Simulation summary

| Crystal | Space group | System | Theory | Remark | Result | experiment |
|---|---|---|---|---|---|---|
| AlP2N3 | C2/m | -0.5% biaxial strain parallel to (001) | rev-vdW-DF2 | - | energy relative to the unstrained cell 0.223 meV/atom; mean in-plane stress, positive in tension -0.289 GPa | - |
| Na3AgH4O4 | Cm | - | RPBE | - | theoretical band gap 1.33 eV | - |
| cubic TiS2 | Fd-3m | - | GFN1-xTB (tight binding) | - | bulk modulus 30 GPa | TiS2 (P-3m1): bulk modulus 45.9 GPa (by x-ray diffraction under pressure) |
| TiV2NbO8 | C2/m | +2.4% biaxial strain in the (010) plane, other dimensions held | DFT-PBE | - | density of states within about 0.4 eV of the Fermi level 0.466 states/eV per atom; spin polarisation near the Fermi level 91.97 %; largest spin moment on one atom 1.376 μB; energy relative to the unstrained cell 14.70 meV/atom; mean in-plane stress, positive in tension 9.036 GPa | - |
| PbTiO2Se | P4/mmm | - | SevenNet-l3i5 (machine-learned potential) | - | volume 16.7 Å³/atom | - |
| Ge2OF5 | C2/m | - | DFT-PBE | doubtful: it includes the strain energy of another functional's geometry | formation energy -2.13 eV/atom | - |
| In3GaN4 | P-43m | - | DFT-PBEsol | - | lattice constant a 4.864 Å; density 6.785 g/cm³; mean distance to the nearest neighbour 2.042 Å; shortest distance from N to its first shell of neighbours 1.975 Å; longest distance from N to its first shell of neighbours 2.154 Å | - |
| TiSi | Cmmm | optimized from a Cmmm geometry | SCAN | doubtful: it includes the strain energy of another functional's geometry | energy relative to the Pnma structure 262.5 meV/atom | - |